Calculated properties

Calculations on CoGaGe (F-43m, cubic) with PET-OMat-S (machine-learned potential) (remark: without LO-TO splitting) yield a highest zone-center phonon of 213 cm-1.
With r2SCAN, we obtain for YSi2 (P6/mmm) (-0.8% uniaxial strain along [0001]) (remark: without LO-TO splitting) a highest zone-center phonon of 401 cm-1.
With r2SCAN, we obtain for potassium hexafluorobromate (R-3, rhombohedral) (remark: without LO-TO splitting) a highest zone-center phonon of 562 cm-1. Measurements on it find a highest zone-centre phonon of 566 cm⁻¹ (powder, Raman spectroscopy at room temperature).
With r2SCAN, we obtain for LaYTl2Te3S (Pm) (remark: without LO-TO splitting) a highest zone-center phonon of 216 cm-1.
Calculations on LuCu4In (F-43m) (+3.6% biaxial strain in the (001) plane, other dimensions held) with PET-MAD-S 1.6 (machine-learned potential) (remark: without LO-TO splitting) yield a highest zone-center phonon of 242 cm-1.
Calculations on VTi3C2N2 (P4/mmm) with SevenNet-0 (machine-learned potential) (remark: without LO-TO splitting) yield a highest zone-center phonon of 591 cm-1.
With PBEsol, we obtain for MgTiN2 (R-3m, rhombohedral) (remark: without LO-TO splitting) a highest zone-center phonon of 680 cm-1.
Calculations on Hf3AuCu2 (P4/mmm, tetragonal) with SevenNet-l3i5 (machine-learned potential) (remark: without LO-TO splitting) yield a highest zone-center phonon of 133 cm-1.
Calculations on RbTlGe2Cl6 (R3, rhombohedral) with PBEsol (remark: without LO-TO splitting) yield a highest zone-center phonon of 283 cm-1.
With PBEsol, we obtain for BaInGeH (P3m1, trigonal) (remark: without LO-TO splitting) a highest zone-center phonon of 986 cm-1.
Calculations on Ca2Se3 (I41md, tetragonal) with r2SCAN (remark: without LO-TO splitting) yield a highest zone-center phonon of 260 cm-1.
Calculations on HgP2 (P63/mmc, hexagonal) (under 8 GPa) with HSE06+D3(BJ) (remark: doubtful: it relaxed to a cell whose proportions differ from the given one's by over 8%; without LO-TO splitting) yield a highest zone-center phonon of 519 cm-1.
With HISS, we obtain for Ag3SO4F (P-43m) (at 8 GPa) (remark: without LO-TO splitting) a highest zone-center phonon of 1172 cm-1.
With GFN1-xTB (tight binding), we obtain for ordered Ga0.8Al0.2P0.2As0.8 (R3m, rhombohedral) (remark: without LO-TO splitting) a highest zone-center phonon of 396 cm-1.
With r2SCAN, we obtain for La6IrO12 (R-3, rhombohedral) ([0001] axis strained uniaxially by +1.6%) (remark: without LO-TO splitting) a highest zone-center phonon of 663 cm-1.
Calculations on CaYPd2 (P4/mmm) with HSE06 (remark: without LO-TO splitting) yield a highest zone-center phonon of 203 cm-1.
Calculations on SrZn2O3 (Cmmm, orthorhombic) with r2SCAN (remark: without LO-TO splitting) yield a highest zone-center phonon of 595 cm-1.
Calculations on SnTeSe4 (C2/m, monoclinic) with PET-OMat-S+D3(BJ) (machine-learned potential) (remark: without LO-TO splitting) yield a highest zone-center phonon of 238 cm-1.
With r2SCAN, we obtain for Nb3Ru4Cu (I4/mmm) (-3.6% biaxial strain in the (001) plane, other dimensions held) (remark: without LO-TO splitting) a highest zone-center phonon of 295 cm-1.
Calculations on Mn2FeNi (Pmm2, orthorhombic) with r2SCAN (remark: without LO-TO splitting) yield a highest zone-center phonon of 333 cm-1.
Calculations on orthorhombic cadmium stannate ((100)-plane biaxial strain: +1.2%) with MACE-MPA-0 (machine-learned potential) (remark: without LO-TO splitting) yield a highest zone-center phonon of 571 cm-1.
Calculations on alpha-NbPd3 ((110)-plane biaxial strain: -0.5%) with HSE06 (remark: without LO-TO splitting) yield a highest zone-center phonon of 220 cm-1.
With r2SCAN, we obtain for Ba2TlTaO6 (Fm-3m, cubic) ([001] axis strained uniaxially by -0.8%) (remark: without LO-TO splitting) a highest zone-center phonon of 811 cm-1.
Calculations on V2SiMoC4 (P3m1, trigonal) (-1.5% biaxial strain parallel to (0001), zero out-of-plane strain) with PBEsol (remark: without LO-TO splitting) yield a highest zone-center phonon of 780 cm-1.